First-principles data

Li₂Si₃O₇ (Pbcm) by HSE06 hybrid DFT → volume 12.0 Å³ per atom [experimental value: volume 11.95 Å³/atom (298 K, diffraction)]
C₄H₆N₂Se₃ (P2₁/c) by PET-MAD-S 1.6+D3(BJ) (machine-learned potential) → volume 13.3 Å³ per atom
AlCdAgTe₃ (Cm), biaxial ε∥ = +0.8%, (001) plane by PET-MAD-S 1.6 (machine-learned potential) → volume 32.4 Å³ per atom
Zn₂Ni₂NbTi (P3̄m1), biaxial ε∥ = -0.75%, (0001) plane by SevenNet-l3i5 (machine-learned potential) → volume 13.9 Å³ per atom
CuTlBrI (P3m1) by DFT (PBEsol) → volume 34.0 Å³ per atom
CoRu₃Sc₂ (R3̄m) by DFT (PBEsol) → volume 15.1 Å³ per atom
WMnBaO₆ (P312) by r2SCAN meta-GGA → volume 14.5 Å³ per atom
ordered Mg₀.₅Zn₀.₅Co₂S₄ (F4̄3m), biaxial ε∥ = -2%, (111) plane by DFT (PBEsol) → volume 15.4 Å³ per atom
KPH (P1), -3% uniaxial strain parallel to [100] by PET-OMat-S (machine-learned potential) → volume 25.8 Å³ per atom
AlCd₂AgSe₄ (Cm) by PET-OMat-S (machine-learned potential) → volume 27.7 Å³ per atom
TlSnSbBr6 (P312), -3.6% biaxial strain in the (0001) plane by PET-OMAD-S (machine-learned potential) → volume 36.4 Å³ per atom
PbS (I4/mmm) by vdW-DF3-opt1 → volume 26.1 Å³ per atom [experimental value: PbS (Fm-3m): volume 25.98 Å³/atom (200 K, diffraction)]